r2SCAN+rVV10 run on Ni2Cu2In5Bi in P3m1 finished: D(E) averaged from about 0.2 eV below to about 0.2 eV above EF = 0.346 states/eV per atom
LDA run on Co2Ir4GaAl in P4/mmm finished: D(E) averaged from about 0.2 eV below to about 0.2 eV above EF = 1.260 states/eV per atom, DOS spin polarization near EF = -55.92 %, Voigt–Reuss–Hill shear modulus = 78.63 GPa, aggregate Young's modulus Y (VRH) = 215.6 GPa, elastic tensor component C11 = 431.4 GPa, elastic tensor component C12 = 147.4 GPa
AM05 run on As3 Cs1 Cu2 Mg2 in Pmmm, orthorhombic finished: D(E) averaged from about 0.2 eV below to about 0.2 eV above EF = 0.492 states/eV per atom
r²SCAN run on H6 Rb3 Re1 in Fm-3m, cubic finished: D(E) averaged from about 0.2 eV below to about 0.2 eV above EF = 0.611 states/eV per atom, DOS spin polarization near EF = -100 %, maximum site-projected spin moment = 1.926 μ_B
rVV10 run on CaAg2Si2 in I4/mmm finished: D(E) averaged from about 0.2 eV below to about 0.2 eV above EF = 0.282 states/eV per atom
r²SCAN run on hcp Ni in P63/mmc finished: D(E) averaged from about 0.2 eV below to about 0.2 eV above EF = 1.513 states/eV per atom, average Fermi velocity = 2.743 10⁵ m/s, DOS spin polarization near EF = -80.66 %, maximum site-projected spin moment = 0.721 μ_B [experiment: Ni (Fm-3m): ordered moment = 0.6 μB (for Ni, reduced to saturation at 0 K)]
PBEsol run on ZrAl3-type Pd3In in I4/mmm, +0.5% biaxial strain in the (001) plane (remark: doubtful: the average over energy may be far from the value at the Fermi level itself, and can even change the other way) finished: D(E) averaged from about 0.2 eV below to about 0.2 eV above EF = 0.498 states/eV per atom
N12 run on V4ZrC4 in I4/m finished: D(E) averaged from about 0.2 eV below to about 0.2 eV above EF = 0.564 states/eV per atom
r²SCAN run on Sc5 Si1 Te4 in I4/m, tetragonal, +4.5% biaxial strain in the (001) plane, other dimensions held finished: D(E) averaged from about 0.2 eV below to about 0.2 eV above EF = 0.640 states/eV per atom, strain energy = 37.31 meV/atom, average in-plane stress (tensile positive) = 4.570 GPa
OFR2 run on As1 Te2 in R-3m, rhombohedral finished: D(E) averaged from about 0.2 eV below to about 0.2 eV above EF = 0.805 states/eV per atom
LDA run on Ag1 Si2 Ti1 in P4/nmm, tetragonal, on the lattice of HfAgSi2 finished: D(E) averaged from about 0.2 eV below to about 0.2 eV above EF = 0.564 states/eV per atom
HSE06 run on Mo1 Pt3 in Pm-3m, cubic, +1.5% biaxial strain in the (001) plane finished: D(E) averaged from about 0.2 eV below to about 0.2 eV above EF = 0.533 states/eV per atom, DOS spin polarization near EF = 74.07 %, maximum site-projected spin moment = 1.923 μ_B, strain energy = 6.221 meV/atom, average in-plane stress (tensile positive) = 4.266 GPa
r²SCAN run on Mg4 Pt2 Sr1 Y1 in Amm2, orthorhombic, +2% uniaxial strain along [100] finished: D(E) averaged from about 0.2 eV below to about 0.2 eV above EF = 0.535 states/eV per atom, strain energy = 1.757 meV/atom, σ (uniaxial, tension positive) = 1.187 GPa
PBEsol+SOC run on S5 Sn1 Te1 V2 in P3m1, trigonal, +1.5% biaxial strain in the (0001) plane finished: D(E) averaged from about 0.2 eV below to about 0.2 eV above EF = 0.494 states/eV per atom, maximum site-projected spin moment = 0.725 μ_B, maximum magnitude of the site-projected orbital moment = 0.023 μ_B
r²SCAN run on Fe1 Ni4 Pd3 in I4/mmm, tetragonal finished: D(E) averaged from about 0.2 eV below to about 0.2 eV above EF = 0.732 states/eV per atom, DOS spin polarization near EF = -62.14 %, Voigt–Reuss–Hill shear modulus = 84.43 GPa, aggregate Young's modulus Y (VRH) = 221.5 GPa, elastic tensor component C11 = 273.8 GPa, elastic tensor component C12 = 155.5 GPa
r²SCAN run on WC-type RuB, at 3 GPa finished: D(E) averaged from about 0.2 eV below to about 0.2 eV above EF = 0.256 states/eV per atom, average Fermi velocity = 7.087 10⁵ m/s